Computed values

Nb7Co6 (space group R-3m), (0001)-plane biaxial strain: +1.5%, cell clamped out of plane; PET-OMat-S (machine-learned potential); energy relative to the unstrained cell 8.270 meV/atom; mean in-plane stress, positive in tension 5.975 GPa
ordered ZrAsCl0.5Br0.5, two-dimensional structure; LDA (remark: without LO-TO splitting); highest zone-center phonon frequency 280 cm-1
LiCl (space group Fm-3m), at 3 GPa; r²SCAN+D3(BJ) (remark: doubtful); volume 15 Å³/atom; vs experiment: LiCl (Fm-3m) at ambient pressure: volume = 17.00 Å³/atom (diffraction)
ordered WS0.75Se1.25 (space group P3m1), P3m1-type order, 10% pairs of dissimilar atoms; PET-OMAD-S+D3(BJ) (machine-learned potential); energy relative to the P3m1 order with 30% unlike pairs 5.040 meV/atom
YScGaN3 (space group I4mm), at the lattice parameters of YScInN3; PBEsol; computed smallest direct gap 0.603 eV
ordered Hf0.5Ti0.5N (space group P4/mmm), at the lattice parameters of HfZrN2; AM05; density of states within about 0.2 eV of the Fermi level 0.463 states/eV per atom; mean Fermi velocity 6.673 10⁵ m/s
ordered Ta2.5Nb0.5Sb (space group P-4m2), under biaxial strain of -2% in the (001) plane; LAK; volume 19 Å³/atom
ordered Ge0.9Si0.1 (space group I-4m2); LDA; shear modulus (Hill average) 53.19 GPa; Young's modulus (Hill average) 129.1 GPa; elastic constant C11 154.0 GPa; elastic constant C12 21.57 GPa; elastic constant C13 49.64 GPa
ordered Sn0.5Ge0.5Se0.5Te0.5 (space group Pmm2), under biaxial strain of +1.5% in the (001) plane; PBEsol; longest distance from Te to its first shell of neighbours 3.100 Å; strain normal to the (001) plane -1.101 %
Fe2Co3Ni3 (space group Pmmm), uniaxially strained by +2.4% along [100]; PBE; volume 11 Å³/atom
ordered Ge0.75Si0.25 (space group P-4m2); PBEsol; shear modulus (Hill average) 52.55 GPa; Young's modulus (Hill average) 127.9 GPa; elastic constant C11 153.1 GPa; elastic constant C12 23.98 GPa; elastic constant C13 49.43 GPa
HfN (space group P6_3/mmc); r2SCAN (remark: doubtful); mean Fermi velocity 5.180 10⁵ m/s